[DFT-PBEsol] rhombohedral Ag4Te3 (silver telluride) [R-3m], (10-11) slab, slab thickness = 3.6 Å: E_surf = 0.4 J m⁻²
[rVV10] tetragonal InGa2As3 (indium gallium arsenide) [I-4m2], (100) slab, slab thickness = 6.2 Å: computed VBM–CBM gap = 0.3 eV
[DFT-PBEsol] cubic intermetallic LiAg2Ga [Fm-3m], (110) slab, slab thickness = 8.8 Å: E_surf = 0.9 J m⁻²
[SevenNet-0 (machine-learned potential)] monoclinic GeO7SiY2 [Cm], point defect V_Y^0, 33-atom supercell, elemental reference states: formation energy E_f = 14.1 eV
[DFT-PBEsol] monoclinic Ge2N4Sn [P21/m]: volume = 14 Å³/atom
[DFT-PBE] trigonal InAl2N3 (indium aluminum nitride) [P3m1], (11-20) slab, slab thickness = 9.8 Å: ionization potential (IP) = 5.2 eV
[DFT-PBE] rutile O2Sn, (001) slab, slab thickness = 8.1 Å: CBM depth below vacuum = 6.0 eV [measured: O2Sn (P42/mnm): electron affinity 4.8 eV]
[DFT (LDA)] β-CSi, point defect F_i^0, Si-rich limit, 54-atom supercell: formation energy E_f = 2.0 eV
[PBE+D4] orthorhombic Au2O3 (gold oxide) [Fdd2], (010) slab, slab thickness = 6.4 Å: CBM depth below vacuum = 6.3 eV
[r2SCAN+D3(BJ)] hexagonal MgTe (magnesium telluride) [P6422], point defect V_Mg^0, 24-atom supercell (remark: doubtful: the moment doesn't fit the electron count, so bands are partly filled on this k-mesh): M_tot per cell = 1.421 μ_B, largest atomic spin magnetic moment = 0.153 μ_B
[rev-vdW-DF2] monoclinic PtSSe [P21/m], point defect V_Pt^0, 24-atom supercell (remark: doubtful: the average over energy may be far from the value at the Fermi level itself, and can even change the other way): electronic DOS in a window of about ±0.4 eV centered on the Fermi energy = 0.313 states/eV per atom
[DFT-PBE] orthorhombic WCrSi4 (tungsten chromium silicide) [Cmmm]: a = 4.484 Å, cell parameter along the b axis = 7.724 Å, lattice constant c = 4.476 Å, density = 7.460 g/cm3, average nearest-neighbor distance ⟨dNN⟩ = 2.550 Å, shortest nearest-neighbor distance = 2.510 Å
[PBE+D3(BJ)] monoclinic As3Ga5Sb2 [Cm], point defect V_As^0 (site 3 of 3), 30-atom supercell, elemental reference states (remark: doubtful: it includes the strain energy of another functional's geometry): formation energy E_f = 2.4 eV
[DFT-PBEsol] orthorhombic AlIn2P2Sb [Imm2]: a = 4.191 Å, cell parameter along the b axis = 4.233 Å, lattice constant c = 17.87 Å, density = 4.613 g/cm3, average nearest-neighbor distance ⟨dNN⟩ = 2.526 Å, shortest nearest-neighbor distance = 2.433 Å
[DFT-PBE] PdNiSi2 [Pmc21], (010) surface, 11.7 Å film: vacuum work function = 4.3 eV
[PET-MAD-S 1.6 (machine-learned potential)] 3R-MoTe2 (remark: doubtful: it includes the strain energy of another functional's geometry): formation enthalpy = -0.3 eV atom⁻¹ [measured: MoTe2 (P21/m): formation enthalpy -84 kJ/mol (powder, 298.15 K, quoted from O'Hare and Hope)]
[DFT-PBEsol] BaPtSi (barium platinum silicide), (001) film, roughly 10 angstroms thick, using the ordered phase's crystallographic axes: vacuum work function = 3.0 eV
[DFT-PBEsol] ZnSe (zinc selenide): volume = 22 Å³/atom [measured: volume 22.76 Å³/atom (diffraction)]
[MACE-MPA-0 (machine-learned potential)] α-P2W, (100) slab, slab thickness = 7.4 Å: E_surf = 1.6 J m⁻²
[revPBE+D3] Al3GaSSeTe2, sheet (remark: doubtful: it includes the strain energy of another functional's geometry): E_mix (reference: Al4Te2SeS and Ga4Te2SeS sheets of the same type) = 7.767 meV/atom
[DFT-PBEsol] PdPtSn8 [C222]: formation enthalpy = -0.3 eV atom⁻¹
[DFT-PBE] cubic LiSrTiH6 (lithium strontium titanium hydride) [F-43m], point defect V_Li^0, 36-atom supercell: M_tot per cell = 3 μ_B, largest atomic spin magnetic moment = 0.640 μ_B
[DFT (LDA)] AlB3P2As2 [R3m], (11-20) surface, 6.8 Å film: average nearest-neighbor distance ⟨dNN⟩ = 1.984 Å, separation of the film's two opposite outermost atomic planes = 6.290 Å, shortest nearest-neighbor distance = 1.878 Å
[DFT-r2SCAN] monoclinic Cd2InGa3S8 (cadmium indium gallium sulfide) [C2]: hole effective mass mh* harmonically averaged over directions = 0.615 m0, E_mix (ref. CdIn2S4 and CdGa2S4, both Ama2) = -14.19 meV/atom